{"compound": "LaCa4B3O10", "space_group": "Cm, no. 8", "system": "under 2.5 GPa", "method": "r2SCAN", "atomic volume [A^3/atom]": 12.6, "lab value": "LaCa4B3O10 (Cm) at ambient pressure: volume = 13.01 Å³/atom (diffraction)"}